We ran LDA on In3PAsSb (P3m1) and found that its compression modulus is 58 GPa.
When Si5GeSn4 (I-4m2) is calculated with PBEsol, the θ_D from the mean sound velocity is 337.7 K.
When MgAgCl3 (R-3, rhombohedral) is calculated with r²SCAN, the lattice parameter a is 6.522 Å, the lattice constant c is 18.18 Å, the density is 3.549 g cm⁻³, the average nearest-neighbor distance ⟨d_NN⟩ is 2.527 Å, the minimum distance from Cl to its nearest neighbors is 2.500 Å and the maximum first-shell Cl–neighbour separation r_max is 2.634 Å.
We ran r²SCAN on ZrTiGe2O8 (Immm, orthorhombic) and found that its lowest zone-center optical phonon frequency (negative if imaginary) is 72.83 cm⁻¹, its mean phonon thermal conductivity κ_ph at a temperature of 300 K is 9.680 W/(m·K) and its average lattice thermal conductivity of the isotopically pure crystal at 300 K is 9.799 W/(m·K).
We ran PBEsol on Ti3Zn2Si (P4/mmm, tetragonal) and found that its ΔH_f is -0.36 eV atom⁻¹.
When Cs4Sn3PbSb4 (P3m1) (-0.8% biaxial strain in the (10-10) plane) is calculated with r²SCAN, the V/N is 41.8 A^3/atom.
When SrNiF6 (R-3m, rhombohedral) (under 8 GPa pressure) is calculated with HSE06, the lowest zone-center optical phonon frequency (negative if imaginary) is -74.36 cm⁻¹.
When K4CdBi2 (R-3m, rhombohedral) is calculated with SCAN, the V/N is 46.3 A^3/atom.
When Ag4SnBi (P4/mmm, tetragonal) is calculated with AM05, the near-Fermi-level density of states (DOS, window half-width ≈ 0.2 eV) is 0.364 states/eV per atom.
We ran r²SCAN on Sn2Cd4SeTe5 (P3m1, trigonal) (constrained to the Sn2Ge4SeTe5 lattice) (remark: doubtful) and found that its near-Fermi-level density of states (DOS, window half-width ≈ 0.4 eV) is 0.207 states/eV per atom.
When Lu2O2Te (P-3m1) (-0.5% biaxial strain in the (10-10) plane) is calculated with HSE06 (remark: without LO-TO splitting), the maximum zone-center phonon frequency (no LO-TO splitting) is 482 cm⁻¹.
We ran HSE06 on Cd4S2SeTe (R3m, rhombohedral) (under uniaxial strain of +0.75% in the [1-100] direction) and found that its calculated band gap is 0.76 eV.
We ran r²SCAN+rVV10 on CdYAl4 (Immm, orthorhombic) and found that its near-Fermi-level density of states (DOS, window half-width ≈ 0.2 eV) is 0.302 states/eV per atom.
We ran rVV10 on SO2 (sulfur dioxide) (Aea2, orthorhombic) (under 2 GPa pressure) (remark: without LO-TO splitting) and found that its maximum zone-center phonon frequency (no LO-TO splitting) is 1216 cm⁻¹. In the lab, SO2 (Aea2) at ambient pressure shows a highest zone-centre phonon of 1322 cm⁻¹ (infrared absorption).
We ran HSE06 on Ca2Pd3Au (R-3m, rhombohedral) (remark: without LO-TO splitting) and found that its maximum zone-center phonon frequency (no LO-TO splitting) is 228 cm⁻¹.
When YAl2S3 (P-3m1, trigonal) is calculated with TM, the V/N is 17.5 A^3/atom.
When Y2Pt3AuAl2 (P3m1, trigonal) is calculated with r²SCAN, the ab-plane electron-phonon resistivity at 300 K is 17.21 uOhm cm, the phonon-limited resistivity along the c axis at 300 K is 46.31 uOhm cm, the total EPC strength λ is 0.397 and the electron mean free path (EMFP) at 300 K is 7.043 nm.
When CrAu4 (C2/m) (+4.5% biaxial strain in the (001) plane, other dimensions held) is calculated with PBEsol, the net spin moment is 0.00 μB per atom.
When Zr4AuGe (I422, tetragonal) is calculated with HSE06 (remark: without LO-TO splitting), the maximum zone-center phonon frequency (no LO-TO splitting) is 225 cm⁻¹.
When CdZn3Se2Te2 (R3m, rhombohedral) (under uniaxial strain of +0.75% in the [11-20] direction) is calculated with DSH, the calculated smallest direct gap is 1.180 eV.
We ran r²SCAN+rVV10 on SnSe (tin selenide) (R-3m, rhombohedral) (constrained to the GeSe lattice) and found that its average nearest-neighbor distance ⟨d_NN⟩ is 2.657 Å and its avg. NN distance at the Sn site (3 neighbors) is 2.657 Å.
When ScReNi4 (F-43m) is calculated with AM05 (remark: doubtful: it includes the strain energy of another functional's geometry), the ΔH_f is -0.09 eV atom⁻¹.
When TaV5C3 (R3) is calculated with WC, the calculated band gap is 0.00 eV.
We ran PBEsol on CaNi2B2 (C2/c, monoclinic) and found that its lowest zone-center optical phonon frequency (negative if imaginary) is 137.9 cm⁻¹, its total EPC strength λ is 0.183 and its electron mean free path (EMFP) at 300 K is 11.10 nm.
When LiCa2SbO (P4/mmm, tetragonal) is calculated with PBEsol, the lowest zone-center optical phonon frequency (negative if imaginary) is 115.0 cm⁻¹.
We ran r²SCAN on TaNb5N6 (P-6m2, hexagonal) and found that its V/N is 10.6 A^3/atom.
We ran MACE-MPA-0 (machine-learned potential) on CaPtGa6 (P4/mmm, tetragonal) and found that its compression modulus is 63 GPa.
We ran N12 on CuBC4N4 (copper(I) tetracyanoborate) (P-43m, cubic) ((111) biaxial strain, ε = +2.4%) and found that its lowest zone-center optical phonon frequency (negative if imaginary) is 101.2 cm⁻¹, its mean clamped-ion dielectric constant is 2.910, its mean long-wavelength refractive index is 1.706 and its double refraction (n_e − n_o) is -0.022.
We ran LDA on Y3ScC2Se2 (P3m1) and found that its near-Fermi-level density of states (DOS, window half-width ≈ 0.2 eV) is 0.075 states/eV per atom.
When Al2SiSe (I-42d) is calculated with PBEsol (remark: without LO-TO splitting), the maximum zone-center phonon frequency (no LO-TO splitting) is 466 cm⁻¹.
We ran LDA on Au3Cu5 (Cmmm, orthorhombic) ((001) biaxial strain, ε = -1.2%) and found that its near-Fermi-level density of states (DOS, window half-width ≈ 0.2 eV) is 0.313 states/eV per atom.
We ran optB86b-vdW on Pt2NiAl (P4/mmm, tetragonal) and found that its V/N is 13.6 A^3/atom.